Calculated properties

Compound, Symmetry, System, Method, Remark, Magnetic moment [μB/atom], experiment
MnCoTe2, P-4m2, -, r2SCAN+rVV10, -, 1.39, -
(0 1 0)-oriented Co5NiGa6 surface, Cmmm, 18.1 Å film, PBEsol, -, 0.04, -
Fe2Pd3Ni, C2/m, "(100) surface, 11.8 Å film", r²SCAN, -, 1.44, -
MnRhNiGa, F-43m, -, r2SCAN+rVV10, -, 1.25, -
(1 0 0)-oriented HfVO4 surface, C2/m, 18.1 Å film, vdW-DF-cx, -, 0.17, -
VSe2, R3m, -, r2SCAN+D3(BJ), -, 0.33, -
CoPt2Cu, R3m, "(11-20) surface, 8.0 Å film", r2SCAN+rVV10, -, 0.69, -
Pd4Ni, -, "slab model of the (001) surface, about 9 Å thick ({100} on the underlying cubic axes), with Li for the outermost Pd", r²SCAN, -, 0.22, -
MnCo3, R-3m, -, HLE17, doubtful: the result may owe much to the strain of another method's geometry, 2.10, "Co0.75Mn0.25 (alloy, Fm-3m): saturation moment per atom = 0.5 μB (magnetisation)"
(11-20)-oriented CoNi3Cu2 surface, P3m1, 4.9 Å film, HSE06, -, 0.81, -
(1 1 0)-oriented Rh4Co surface, I4/m, 4.2 Å film, HSE06, -, 1.60, -
TiVRhGa, F-43m, -, r²SCAN, -, 0.75, -
V3SeS3, Cm, -, MS-PBEl, -, 1.00, -
Rb3NiO2, -, "(100) film, about 9 Å thick, with Na for the outermost Rb", HSE06, -, 0.17, -
U2Ir2Sn, P4/mbm, "(100) surface, 7.6 Å film", PBEsol, -, 0.65, -
V2CrCo, P4/mmm, "(110) surface, 8.1 Å film", PBEsol, -, 0.04, -
FeNiSe4, C2/m, "free-standing 2D crystal, 1 layer", r2SCAN+rVV10, -, 0.30, -
(1 0 1)-oriented UCuSb2 surface, P4/nmm, 11.7 Å film, rVV10, -, 0.60, -
Ba2SrFeO6, I4/m, -, MS-PBEl, -, 0.40, -
(11-20)-oriented CoNiCu2 surface, R3m, 6.2 Å film, HSE06, -, 0.71, -
TiCr2, -, "slab model of the (10-10) surface, about 8 Å thick, with Fe for the outermost Cr", optPBE-vdW, -, 0.06, -
(10-11)-oriented CoCu surface, R-3m, 4.3 Å film, r²SCAN, -, 0.94, -
MnCo2Se6, C2/m, -, MS-B86bl, -, 0.30, -
CoNi5, P4/mmm, -, r²SCAN, -, 0.89, -